Simulation summary

Hf2TaNbC4 [C2/m], (010) surface, 8.1 Å film by DFT (r2SCAN) -> workfunction 3.65 eV
Ni2GeSi [P21/m], In substituting for Si, 1 in 8 by DFT (r2SCAN) -> electronic density of states near the Fermi level (within about 0.4 eV) 0.284 states/eV per atom
Ta [Im-3m], neutral native Ta interstitial (Ta_i), relative to the pure elements, supercell of 32 atoms by spline MEAM (force field) -> defect formation energy 8.35 eV
Hf3ScN4 [Pm-3m] by DFT (r2SCAN) -> maximum zone-centre phonon frequency ω_max of the modelled cell 512.1 cm-1, energy relative to the composition-weighted average of HfN and ScN in their Fm-3m forms -53.83 meV per atom
GeSb2Se4 [R-3m], (11-20) face, 5.8 Å thick by DFT (PBEsol) -> workfunction 5.11 eV
CuPt-ordered In0.5Ga0.5Sb, (11-20) face, 6.8 Å thick by DFT (PBE) -> IP 4.61 eV
β-ZnP2 [P21/c], (001) surface, 3.7 Å film by DFT (PBE) -> IP 5.36 eV
HfS4W [Imma] by PET-OMAD-S (machine-learned potential) -> isotropic shear modulus μ (Hill approximation) 32.81 GPa, Young's modulus (Voigt–Reuss–Hill average) 83.27 GPa, maximum zone-centre phonon frequency ω_max of the modelled cell 361.9 cm-1
PtSn4 [Ccce], (110) face, 5.6 Å thick by DFT (PBEsol) -> surface formation energy 0.67 J/m2
Sc3CuS3TeSe [P-6] by DFT (LDA) (remark: doubtful: it includes the strain energy of another functional's geometry) -> ΔH_f -1.08 eV/atom
Sb, (10-11)-cut slab, ca. 11 Å thick, outermost antimony exchanged for indium by DFT (PBE) (remark: doubtful: a label or description may not fit the structure that was computed) -> electronic density of states near the Fermi level (within about 0.2 eV) 0.299 states/eV per atom
C2SiTi [P3m1], P incorporated on the C sublattice (P_C) (site 6 of 6), 1 out of 18 by DFT (r2SCAN) -> calculated maximum bandgap in the neighbourhood of the Fermi energy 1.352 eV, calculated gap between the highest occupied and lowest unoccupied levels 0.000 eV
BiSbSe3 [C2/m], sheet, 2 layers by DFT (LDA) -> IP 5.63 eV
CaCr2O4 [I41/amd] by DFT (PBEsol) -> length of lattice vector a 6.114 Å, length of lattice vector c 8.646 Å
In2S3 [Cm] by DFT (PBEsol) -> calculated band-gap energy 0.71 eV; vs experimental value: In2S3 (I41/amd): band gap 2.12 eV (powder, optical characterisation)
SnGe3Se2Te2 [R3m], neutral Ge-on-Te antisite (3-fold site), 32-atom cell, from the pure elements by DFT (LDA) (remark: doubtful: it includes the strain energy of another functional's geometry) -> defect formation energy 1.63 eV